DFT results

Crystal & Symmetry & System & experiment & Theory & Cell volume per atom [Å^3/atom] \\
\hline
NaLiGeTeO₆ & #146 & under biaxial strain of -1% in the (0001) plane & - & HSE06 & 11.6 \\
C₁₀H₈Cl₂F₂N₂Pt & #2 & P = 1.5 GPa & C10H8Cl2F2N2Pt (P-1) at ambient pressure: volume 11.95 Å³/atom (150 K, diffraction) & rVV10 & 10.7 \\
WMo2TiSe8 & P3m1 & - & - & r²SCAN+D3(BJ) & 20.8 \\
RbCN & R3m & - & - & PBEsol & 21.0 \\
RhCu₃Al₃ & #160 & - & - & r²SCAN & 13.5 \\
Hf2FeSi2 & C2/m & - & - & PET-OMat-S (machine-learned potential) & 15.6 \\
In2SbAl2P5 & I-4m2 & - & - & r²SCAN+SOC & 24.5 \\
Sc₂C & #164 & - & - & LAK & 18.4 \\